Calculated properties

ceria (CeO2) [Fm-3m], at 10 GPa
functional: PBEsol
volume per atom: 12.5 Å³ per atom
lab value: CeO2 (Fm-3m) at ambient pressure: volume 13.20 Å³/atom (diffraction)

SrGaGeH [P3m1], +3% biaxial strain parallel to (0001)
functional: PET-MAD-S 1.6 (machine-learned potential)
volume per atom: 19.9 Å³ per atom